| formula | symmetry | system | measured | theory | volume [Å³ per atom] |
|---|---|---|---|---|---|
| zinc-blende ZnSe | F-43m | +1.5% uniaxial strain along [001] | unstrained ZnSe (F-43m): volume 22.55 Å³/atom (diffraction) | DFT (PBEsol) | 22.4 |